anatase titanium(IV) oxide, -2.25% [001] uniaxial strain by GFN1-xTB (tight binding) → cell volume per atom 10.1 Å³/atom [experiment: unstrained TiO2 (I41/amd): volume 11.17 Å³/atom (diffraction)]
Ba-Cd-La compound BaCd4La (space group F-43m), +0.75% [001] uniaxial strain by PBEsol → near-Fermi-level density of states (DOS, window half-width ≈ 0.2 eV) 0.687 states/eV per atom, E_strain 0.193 meV atom⁻¹, uniaxial tensile stress (negative in compression) 0.452 GPa
HfTaC2 (space group P4/mmm) by PBEsol → cell volume per atom 11.6 Å³/atom
MgCdZn2S4 (magnesium cadmium zinc sulfide) (space group P3m1), +3% [0001] uniaxial strain by PBE0@PBE → theoretical direct band gap 3.327 eV